First-principles data

[PET-MAD (a learned potential that was trained on r²SCAN), at its own relaxed structure and not DFT's] B2 ScIr (Pm-3m): heat of formation = -1.13 eV per atom [experimental value: formation enthalpy = -180 kJ/mol (give or take 0.031, by direct synthesis calorimetry)]
[DFT-r2SCAN] L21 Ru2HfSn: volume per atom = 16.4 A^3/atom